In experiments on unstrained MgGeO3 (Pbca), the optical gap is 5.68 eV (polycrystal, 295 K, diffuse reflectance). Calculations on ilmenite-type MgGeO3 in R-3 (+0.5% uniaxial strain along [0001]) with ωB97X yield a calculated min. direct gap of 11.18 eV. With PBEsol, we obtain for GeMo3C3Sn in Amm2 (remark: without LO-TO splitting) a maximum zone-center phonon frequency (no LO-TO splitting) of 702 1/cm. Calculations on ZnAlPTe in R3m with r2SCAN (remark: without LO-TO splitting) yield a maximum zone-center phonon frequency (no LO-TO splitting) of 398 1/cm. Calculations on ordered CsK1.5Na0.5H2Cl in C2, no. 5 with r2SCAN yield an average Cl-site bond length (2 nearest neighbors) of 3.016 angstrom. Measurements on VLiMgO4 (Cmcm) at ambient pressure find a band gap of 3.43 eV (powder, UV-Vis diffuse reflectance). Calculations on VLiMgO4 in Cmcm, no. 63 (10 GPa) with LDA+U yield a calculated bandgap energy of 3.30 eV. With r2SCAN, we obtain for SnBaF6 in R-3m, no. 166 (uniaxially strained by +1% along [11-20]) a unit cell dimension a of 7.515 angstrom, a lattice parameter c of 7.406 angstrom, a ρ of 5.054 g/cm³, a mean nearest-neighbour distance of 2.072 angstrom, a min. Sn–1NN distance of 1.972 angstrom and a maximum first-shell bond length around tin of 1.973 angstrom. Calculations on Ca3BAsO3 in P63/mmc, no. 194 with DD-RSH-CAM yield a calculated min. direct gap of 3.590 eV. Calculations on BiRb2SbO4 in C2, no. 5 with r2SCAN yield a calculated bandgap energy of 2.38 eV. With r2SCAN, we obtain for Al2Ga2BP5 in R3m, no. 160 a unit cell dimension a of 3.743 angstrom, a lattice parameter c of 46.25 angstrom, a ρ of 3.187 g/cm³ and a mean nearest-neighbour distance of 2.246 angstrom. With PET-OMat-S (machine-learned potential), we obtain for Mo4WTa in P-3m1, no. 164 a formation energy of -0.08 eV atom⁻¹. With r2SCAN, we obtain for Ag2KSbSe4 in I-42m, no. 121 (remark: without LO-TO splitting) a maximum zone-center phonon frequency (no LO-TO splitting) of 248 1/cm. Calculations on PtRh2Sc3 in P4/mmm, no. 123 with PBEsol yield a phonon-limited basal-plane resistivity at room temperature of 10.41 micro-ohm cm, a c-axis ρ_e-ph at room temperature of 6.640 micro-ohm cm, a λ_ep of 0.209 and an electron mean free path (EMFP) at room temperature of 15.36 nm. Calculations on In2GaTe2Se in P-3m1 (+3% biaxial strain in the (11-20) plane) with LDA yield a ΔE vs. the undeformed cell of 12.64 meV per atom and a mean in-plane stress σ_∥ (positive = tensile) of 2.693 GPa. With PET-MAD-S 1.6+D3(BJ) (machine-learned potential), we obtain for K2CsF3 in P-3m1, no. 164 a mean atomic volume of 21.0 A^3/atom. Calculations on HgPbSe2 in P3m1, no. 156 with PBEsol yield a mean atomic volume of 33.0 A^3/atom. Calculations on Al2Se5 in C2/m, no. 12 with rVV10 (remark: without LO-TO splitting) yield a maximum zone-center phonon frequency (no LO-TO splitting) of 426 1/cm. In the lab, WCaO4 (I41/a) shows a volume of 13.04 Å³/atom (298 K, diffraction). With SOGGA, we obtain for scheelite-type WCaO4 a mean atomic volume of 12.8 A^3/atom. Calculations on ordered NbW0.5Mo1.5 in Cmm2, no. 35 with PBEsol (remark: without LO-TO splitting) yield a maximum zone-center phonon frequency (no LO-TO splitting) of 258 1/cm. With r2SCAN, we obtain for HfAl2O5 in C2/c, no. 15 (remark: doubtful) an average electron effective mass of 1.12 m_e. With LDA, we obtain for LaLi2S3 in P-3m1, no. 164 a mean atomic volume of 19.2 A^3/atom. With HSE06, we obtain for CdLiPTe4 in I-4, no. 82 (uniaxial [110] strain of -2.4%, laterally clamped) a mean nearest-neighbour distance of 2.546 angstrom, a min. Cd–1NN distance of 2.826 angstrom and a maximum first-shell bond length around cadmium of 2.831 angstrom. Calculations on ordered MgSiP0.5SbAs0.5 in C2, no. 5 with LDA yield a hole eff. mass (directional harmonic avg.) of 0.192 m_e and a ΔH_mix relative to Mg2Si2PAs3 (C2) and Mg2Si2PSb3 (C2) of 22.54 meV per atom. Calculations on BeMgZn2Te4 in P-42m with r2SCAN0 yield a ΔH_mix relative to BeZn3Te4 (P-43m) and BeMg3Te4 (P-43m) of 12.23 meV per atom. When SnTe (Fm-3m) is measured, the volume is 31.55 Å³/atom (diffraction). With LDA, we obtain for rock-salt SnTe in Fm-3m a mean atomic volume of 30.9 A^3/atom. With LDA, we obtain for ordered Si0.25Ge0.75Cl2 in Pm, no. 6 an average electron effective mass of 0.30 m_e. With r2SCAN+SOC, we obtain for Ag2CuSnS4 in I-4 an electronic DOS in a window of about ±0.2 eV centered on the Fermi energy of 0.659 states/eV per atom. With PBEsol, we obtain for ordered Mg0.2Cd0.8S in R3m, no. 160 ((11-20) plane strained biaxially by -1.2%) a min. optical phonon freq. at Γ (imag. as negative) of 28.61 1/cm. With MACE-MPA-0 (machine-learned potential), we obtain for AlRbO2 in I-42d, no. 122 a formation energy of -2.67 eV atom⁻¹. When ScAuSn (F-43m) is measured, the volume is 22.04 Å³/atom (diffraction). Calculations on half-Heusler ScAuSn in F-43m with PET-OMat-S (machine-learned potential) yield a mean atomic volume of 23.0 A^3/atom. As measured, unstrained Bi2S3 (bismuthinite, stibnite type, Pnma) has a density of 6.8081 g/cm³ (299 K, X-ray diffraction). Calculations on Bi2S3 in R-3c, no. 167 (uniaxially strained by +0.8% along [0001]) with HSE06 yield a unit cell dimension a of 7.203 angstrom, a lattice parameter c of 18.68 angstrom, a ρ of 6.104 g/cm³, a mean nearest-neighbour distance of 2.748 angstrom, a min. Bi–1NN distance of 2.748 angstrom and a maximum first-shell bond length around bismuth of 2.893 angstrom. With PET-OMAD-S+D3(BJ) (machine-learned potential), we obtain for Cs2MgC2O6 in R-3m (remark: doubtful: it relaxed to a cell whose proportions differ from the given one's by over 8%; without LO-TO splitting) a maximum zone-center phonon frequency (no LO-TO splitting) of 1408 1/cm. With rVV10, we obtain for ZnBaAsI in R-3m, no. 166 an isotropic shear modulus μ (Hill approximation) of 12.33 GPa, a modulus of elasticity (Hill average) of 31.75 GPa, a second-order elastic constant C11 of 45.80 GPa, a second-order elastic constant C12 of 15.61 GPa, a second-order elastic constant C13 of 15.19 GPa and a second-order elastic constant C33 of 40.71 GPa.